{"compound": "La3Cu4Ga4", "space_group": "I-43m", "method": "PET-OMat-S (machine-learned potential)", "shear modulus (VRH average) [GPa]": 28.11, "E_Hill [GPa]": 74.88, "stiffness matrix element C11 [GPa]": 120.0, "stiffness matrix element C12 [GPa]": 51.43, "stiffness matrix element C44 [GPa]": 24.60, "ν (Hill average)": 0.332}
{"compound": "EuMg2", "space_group": "P6/mmm", "method": "MACE-MPA-0 (machine-learned potential)", "remark": "doubtful: it relaxed to a cell whose proportions differ from the given one's by over 8%", "shear modulus (VRH average) [GPa]": 15.95, "E_Hill [GPa]": 39.18, "ν (Hill average)": 0.228, "polycrystalline longitudinal sound velocity [km s⁻¹]": 3.490, "transverse elastic wave velocity in the polycrystal [km s⁻¹]": 2.072, "θD from the mean sound velocity [K]": 220.1}
{"compound": "Y2Pt3PdAl2", "space_group": "P3m1", "method": "MACE-MPA-0 (machine-learned potential)", "shear modulus (VRH average) [GPa]": 49.52, "E_Hill [GPa]": 129.5, "stiffness matrix element C11 [GPa]": 186.7, "stiffness matrix element C12 [GPa]": 95.56, "stiffness matrix element C13 [GPa]": 69.79, "stiffness matrix element C33 [GPa]": 169.7}
{"compound": "Rh7Zn", "space_group": "Fm-3m", "method": "PET-OMat-S (machine-learned potential)", "shear modulus (VRH average) [GPa]": 119.3, "E_Hill [GPa]": 304.4, "stiffness matrix element C11 [GPa]": 334.1, "stiffness matrix element C12 [GPa]": 172.9, "stiffness matrix element C44 [GPa]": 155.1, "ν (Hill average)": 0.276}
{"compound": "Mg2Zn4SeTe5", "space_group": "P3m1", "method": "PET-OMat-S (machine-learned potential)", "shear modulus (VRH average) [GPa]": 17.03, "E_Hill [GPa]": 44.61, "stiffness matrix element C11 [GPa]": 64.55, "stiffness matrix element C12 [GPa]": 26.39, "stiffness matrix element C13 [GPa]": 23.29, "stiffness matrix element C33 [GPa]": 77.02}
{"compound": "SrWNiAs2", "space_group": "I-4m2", "method": "MACE-MPA-0 (machine-learned potential)", "shear modulus (VRH average) [GPa]": 24.05, "E_Hill [GPa]": 65.08, "stiffness matrix element C11 [GPa]": 113.8, "stiffness matrix element C12 [GPa]": 66.16, "stiffness matrix element C13 [GPa]": 55.40, "stiffness matrix element C33 [GPa]": 90.97}
{"compound": "Ca4ZnCu5Ga2", "space_group": "Amm2", "method": "PET-OMAD-S (machine-learned potential)", "shear modulus (VRH average) [GPa]": 30.79, "E_Hill [GPa]": 79.50, "ν (Hill average)": 0.291, "polycrystalline longitudinal sound velocity [km s⁻¹]": 4.402, "transverse elastic wave velocity in the polycrystal [km s⁻¹]": 2.390, "θD from the mean sound velocity [K]": 305.6}
{"compound": "PtAgCu6", "space_group": "P4/mmm", "method": "DFT (PBEsol)", "shear modulus (VRH average) [GPa]": 62.29, "E_Hill [GPa]": 166.8, "stiffness matrix element C11 [GPa]": 221.9, "stiffness matrix element C12 [GPa]": 143.6, "stiffness matrix element C13 [GPa]": 151.7, "stiffness matrix element C33 [GPa]": 217.4}
{"compound": "Ba3Ag2P4", "space_group": "C2/m", "method": "PET-OMat-S (machine-learned potential)", "shear modulus (VRH average) [GPa]": 30.79, "E_Hill [GPa]": 77.05, "ν (Hill average)": 0.251, "polycrystalline longitudinal sound velocity [km s⁻¹]": 4.154, "transverse elastic wave velocity in the polycrystal [km s⁻¹]": 2.395, "θD from the mean sound velocity [K]": 267.8}
{"compound": "C7H7BrN2O", "space_group": "P-1", "method": "rVV10", "shear modulus (VRH average) [GPa]": 5.36, "E_Hill [GPa]": 14.35, "ν (Hill average)": 0.340}
{"compound": "copper", "method": "MEAM (force field)", "shear modulus (VRH average) [GPa]": 51.51, "E_Hill [GPa]": 137.9, "stiffness matrix element C11 [GPa]": 176.4, "stiffness matrix element C12 [GPa]": 125.2, "stiffness matrix element C44 [GPa]": 82.07, "ν (Hill average)": 0.339, "measured": "shear modulus = 44 GPa (approximate), Young's modulus = 130 GPa (soft), C11 = 168 GPa (fcc, single crystal), C12 = 121 GPa (fcc, single crystal, 298 K), C44 = 75.6 GPa (single crystal, 293 K, adiabatic), Poisson's ratio = 0.326"}
{"compound": "Ru4GaGe3", "space_group": "R3", "method": "SevenNet-l3i5 (machine-learned potential)", "shear modulus (VRH average) [GPa]": 49.00, "E_Hill [GPa]": 132.6, "stiffness matrix element C11 [GPa]": 239.8, "stiffness matrix element C12 [GPa]": 126.8, "stiffness matrix element C13 [GPa]": 98.49, "stiffness matrix element C33 [GPa]": 232.4}
{"compound": "FePdAl2", "space_group": "P4/mmm", "method": "SevenNet-0 (machine-learned potential)", "shear modulus (VRH average) [GPa]": 58.93, "E_Hill [GPa]": 157.1, "stiffness matrix element C11 [GPa]": 206.2, "stiffness matrix element C12 [GPa]": 130.9, "stiffness matrix element C13 [GPa]": 133.7, "stiffness matrix element C33 [GPa]": 199.3}
{"compound": "Rh2CuNiAl2", "space_group": "Cmmm", "method": "PET-OMat-S (machine-learned potential)", "shear modulus (VRH average) [GPa]": 40.20, "E_Hill [GPa]": 107.6, "maximum zone-centre phonon frequency ω_max of the modelled cell [cm⁻¹]": 409.5, "configurational energy (Fmm2 ordering taken as zero) [meV/atom]": -9.558, "ν (Hill average)": 0.338, "polycrystalline longitudinal sound velocity [km s⁻¹]": 4.945}
{"compound": "Ba2HfFeO6", "space_group": "Fm-3m", "method": "CHGNet 0.3.0 (machine-learned potential)", "shear modulus (VRH average) [GPa]": 52.18, "E_Hill [GPa]": 136.5, "stiffness matrix element C11 [GPa]": 169.0, "stiffness matrix element C12 [GPa]": 92.76, "stiffness matrix element C44 [GPa]": 64.40, "ν (Hill average)": 0.307}
{"compound": "CdSc2Zr", "space_group": "P4/mmm", "method": "SevenNet-l3i5 (machine-learned potential)", "shear modulus (VRH average) [GPa]": 19.31, "E_Hill [GPa]": 51.38, "stiffness matrix element C11 [GPa]": 74.39, "stiffness matrix element C12 [GPa]": 33.63, "stiffness matrix element C13 [GPa]": 44.50, "stiffness matrix element C33 [GPa]": 60.94}
{"compound": "RuPt4NiSi4", "space_group": "Amm2", "system": "on the lattice of RuPt4NiGe4", "method": "PET-OMat-S (machine-learned potential)", "shear modulus (VRH average) [GPa]": 45.07, "E_Hill [GPa]": 120.5, "ν (Hill average)": 0.337, "polycrystalline longitudinal sound velocity [km s⁻¹]": 4.067, "transverse elastic wave velocity in the polycrystal [km s⁻¹]": 2.018, "θD from the mean sound velocity [K]": 268.8}
{"compound": "MgBeZn4Se6", "space_group": "P3m1", "method": "SevenNet-0 (machine-learned potential)", "shear modulus (VRH average) [GPa]": 22.86, "E_Hill [GPa]": 60.72, "stiffness matrix element C11 [GPa]": 94.17, "stiffness matrix element C12 [GPa]": 44.26, "stiffness matrix element C13 [GPa]": 37.07, "stiffness matrix element C33 [GPa]": 104.1}
{"compound": "Mo8Pd", "space_group": "I4/mmm", "method": "EAM (force field)", "shear modulus (VRH average) [GPa]": 112.4, "E_Hill [GPa]": 291.5, "stiffness matrix element C11 [GPa]": 391.0, "stiffness matrix element C12 [GPa]": 164.7, "stiffness matrix element C13 [GPa]": 158.9, "stiffness matrix element C33 [GPa]": 408.1}
{"compound": "Ti2GeN", "space_group": "R-3m", "method": "PET-MAD-S 1.6 (machine-learned potential)", "shear modulus (VRH average) [GPa]": 80.99, "E_Hill [GPa]": 206.5, "stiffness matrix element C11 [GPa]": 242.1, "stiffness matrix element C12 [GPa]": 87.28, "stiffness matrix element C13 [GPa]": 112.8, "stiffness matrix element C33 [GPa]": 271.2}
{"compound": "Rb2CaSe2O8", "space_group": "R-3m", "system": "on the lattice of Rb2PbSe2O8", "method": "DFT (r2SCAN)", "shear modulus (VRH average) [GPa]": 17.50, "E_Hill [GPa]": 44.82, "stiffness matrix element C11 [GPa]": 60.09, "stiffness matrix element C12 [GPa]": 29.10, "stiffness matrix element C13 [GPa]": 16.29}
{"compound": "NbFeBC", "space_group": "P4/nmm", "method": "MACE-MPA-0 (machine-learned potential)", "shear modulus (VRH average) [GPa]": 86.28, "E_Hill [GPa]": 225.2, "stiffness matrix element C11 [GPa]": 288.0, "stiffness matrix element C12 [GPa]": 207.9, "stiffness matrix element C13 [GPa]": 90.33, "stiffness matrix element C33 [GPa]": 382.9}
{"compound": "CO2-III", "space_group": "Cmce", "method": "HSE06+D3", "shear modulus (VRH average) [GPa]": 4.14, "E_Hill [GPa]": 10.16, "structural energy difference relative to the Pnma form [meV/atom]": -4.23, "ν (Hill average)": 0.226, "measured": "CO2 (Pa-3): Poisson's ratio = 0.26 (80 K); CO2 (solid, Pa-3): Young's modulus = 13.12 GPa (80 K)"}
{"compound": "Cs2SbF6", "space_group": "Fm-3m", "method": "DFT (PBEsol)", "shear modulus (VRH average) [GPa]": 5.22, "E_Hill [GPa]": 13.93, "stiffness matrix element C11 [GPa]": 20.79, "stiffness matrix element C12 [GPa]": 10.57, "stiffness matrix element C44 [GPa]": 5.30, "ν (Hill average)": 0.334}
{"compound": "NbCu2Al", "space_group": "P4/mmm", "method": "DFT (r2SCAN)", "shear modulus (VRH average) [GPa]": 65.66, "E_Hill [GPa]": 173.2, "stiffness matrix element C11 [GPa]": 203.4, "stiffness matrix element C12 [GPa]": 143.3, "stiffness matrix element C13 [GPa]": 135.8, "stiffness matrix element C33 [GPa]": 197.8}
{"compound": "ordered Sr0.5Ca0.5HfO3", "space_group": "P4/mmm", "method": "MACE-MPA-0 (machine-learned potential)", "shear modulus (VRH average) [GPa]": 89.05, "E_Hill [GPa]": 226.9, "stiffness matrix element C11 [GPa]": 339.8, "stiffness matrix element C12 [GPa]": 81.91, "stiffness matrix element C13 [GPa]": 80.09, "stiffness matrix element C33 [GPa]": 341.8}
{"compound": "Ti4WCo", "space_group": "Cmmm", "method": "MACE-MPA-0 (machine-learned potential)", "shear modulus (VRH average) [GPa]": 46.11, "E_Hill [GPa]": 124.7, "ν (Hill average)": 0.352, "polycrystalline longitudinal sound velocity [km s⁻¹]": 5.065, "transverse elastic wave velocity in the polycrystal [km s⁻¹]": 2.422, "θD from the mean sound velocity [K]": 326.7}
{"compound": "ScPtCuIn", "space_group": "F-43m", "method": "PET-OMat-S (machine-learned potential)", "shear modulus (VRH average) [GPa]": 26.57, "E_Hill [GPa]": 74.16, "stiffness matrix element C11 [GPa]": 127.6, "stiffness matrix element C12 [GPa]": 114.0, "stiffness matrix element C44 [GPa]": 59.87, "ν (Hill average)": 0.396}
{"compound": "CrTa4VB6", "space_group": "P2/m", "method": "MACE-MPA-0 (machine-learned potential)", "shear modulus (VRH average) [GPa]": 168.5, "E_Hill [GPa]": 424.4, "ν (Hill average)": 0.260, "polycrystalline longitudinal sound velocity [km s⁻¹]": 6.874, "transverse elastic wave velocity in the polycrystal [km s⁻¹]": 3.917, "θD from the mean sound velocity [K]": 578.7}
{"compound": "Mg3ZnSe2Te2", "space_group": "Pmm2", "method": "DFT (r2SCAN)", "shear modulus (VRH average) [GPa]": 17.39, "E_Hill [GPa]": 46.28, "ν (Hill average)": 0.331, "polycrystalline longitudinal sound velocity [km s⁻¹]": 4.156, "transverse elastic wave velocity in the polycrystal [km s⁻¹]": 2.091}
{"compound": "La5Cd2Sn", "space_group": "I4/mcm", "method": "PET-OMat-S (machine-learned potential)", "shear modulus (VRH average) [GPa]": 16.93, "E_Hill [GPa]": 44.18, "stiffness matrix element C11 [GPa]": 58.18, "stiffness matrix element C12 [GPa]": 23.97, "stiffness matrix element C13 [GPa]": 30.93, "stiffness matrix element C33 [GPa]": 50.82}
{"compound": "Y2Fe3CoGe4", "space_group": "C222", "method": "MACE-MPA-0 (machine-learned potential)", "shear modulus (VRH average) [GPa]": 52.66, "E_Hill [GPa]": 137.2, "ν (Hill average)": 0.303, "polycrystalline longitudinal sound velocity [km s⁻¹]": 5.067, "transverse elastic wave velocity in the polycrystal [km s⁻¹]": 2.695, "θD from the mean sound velocity [K]": 356.4}